| crystal | symmetry | system | expt. | theory | remark | CBM depth below vacuum [eV] |
|---|---|---|---|---|---|---|
| AlN | F-43m | (110) surface, 7.7 Å film | AlN (P63mc): electron affinity 1.9 eV | DFT (PBEsol) | - | 3.21 |
| indium(I) iodide | - | film, in (001) orientation,, slab thickness of about 12 Å | - | DFT (PBE) | - | 3.58 |
| AlN₂Sc | #141 | (001) face, t_film = 8.4 Å | - | rev-vdW-DF2 | - | 2.67 |
| AgBr₂Cu | #156 | (112̄0) face, t_film = 4.2 Å | - | DFT (PBE) | - | 3.62 |
| HfNF | Pmn21 | (100) surface, 6.6 Å film | - | DFT (PBEsol) | - | 2.77 |
| CdHgSe₂ | - | film, in (112̄0) orientation,, slab thickness of about 9 Å | - | DFT (PBE) | - | 4.58 |
| In3P2As | P3m1 | (11-20) surface, 6.2 Å film | - | DFT (PBEsol) | - | 4.61 |
| wurtzite zinc sulfide | #186 | (101̄0) face, t_film = 16.2 Å | ZnS (phase not stated): electron affinity 3.9 eV (300 K) | DFT (PBE) | - | 3.43 |
| S₄Se₃TeZr₄ | - | two-dimensional structure | - | DFT (PBEsol) | - | 5.23 |
| GeSn | #166 | (0001) face, hydrogen-terminated film, 7.2 Å thick | - | DFT (PBEsol) | - | 4.61 |
| germanium diselenide | #43 | (010) face, t_film = 16.1 Å | - | PW91 | - | 4.74 |
| bismuth telluride | - | neutral point defect V_Te (3-fold site) in a sheet, 35-site supercell | - | hybrid DFT (HSE06) | - | 4.32 |
| 2H-tungsten ditelluride | - | two-dimensional structure, number of layers: 2 | - | PBE+rVV10L | - | 3.66 |
| baddeleyite-type titanium dioxide | #14 | (001) face, t_film = 7.5 Å | TiO2 (phase not stated): electron affinity 4.2 eV (approximate, solar cell photoanode) | DFT (r2SCAN) | - | 4.73 |
| bismuth sulfoiodide | #62 | (010) face, t_film = 8.3 Å | BiSI (Pnma): electron affinity 4.3 eV (film, nanostructure, UPS ionisation energy minus optical gap) | HSE06@PBE | - | 3.62 |
| In2AlAs2Sb | Imm2 | (010) surface, 4.3 Å film | - | hybrid DFT (HSE06) | - | 3.45 |
| molybdenum diselenide | - | point defect P_Se in a sheet, x_P = 7.14% | - | DFT (PBE) | - | 5.14 |
| α-rhodium(III) oxide | - | (0001) face, t_film = 9.4 Å | - | hybrid DFT (HSE06) | - | 4.19 |
| Cl₅Li₂Lu | #87 | (100) face, t_film = 12.1 Å | - | RPBE | - | 3.74 |
| Li₂MgO₄Zr | #119 | (100) face, t_film = 6.3 Å | - | r²SCAN+D3(BJ)-ATM | - | 1.89 |
| Sb₄Se₃Te₃ | #12 | two-dimensional structure, 1 monolayer | - | DFT (LDA) | - | 4.81 |
| vacancy-ordered double perovskite rubidium hexachlorostannate | #225 | (111) face, t_film = 11.7 Å | - | DFT (r2SCAN) | - | 3.96 |
| InO₃Sc | #148 | (112̄0) face, t_film = 10.7 Å | - | DFT (LDA) | - | 4.53 |
| AuBr₃Rb | #12 | (010) face, t_film = 11.2 Å | - | DFT (PBE) | - | 5.36 |
| 3C-silicon carbide | - | (110) face, hydrogen-terminated film, 20.1 Å thick | - | HSE06@PBE | - | 3.17 |
| GaInP₂ | #31 | (100) face, t_film = 8.0 Å | - | DFT (LDA) | - | 3.98 |
| S₃SeW₂ | #8 | two-dimensional structure, number of layers: 2 | - | DFT (PBE) | doubtful | 4.40 |
| monoclinic hafnium oxide | #14 | (001) face, t_film = 7.8 Å | HfO2 (phase not stated): electron affinity 2.5 eV | DFT (PBEsol) | doubtful: the cells may differ in a second way, such as a distortion that only some of them made, so their differences needn't come from the stated change | 2.93 |
| BiC₂V | #186 | two-dimensional structure, 1 monolayer | - | DFT (LDA) | doubtful | 5.59 |
| Ge2S3Se | - | sheet | - | DFT (PBE) | doubtful | 5.89 |
| boron nitride | #42 | two-dimensional structure, number of layers: 2 | BN (cubic, F-43m): electron affinity -0.3 eV | HSE06@PBE | - | 1.11 |
| AlAs₃In₄P₂ | #5 | (100) face, t_film = 9.4 Å | - | DFT (PBE) | - | 3.31 |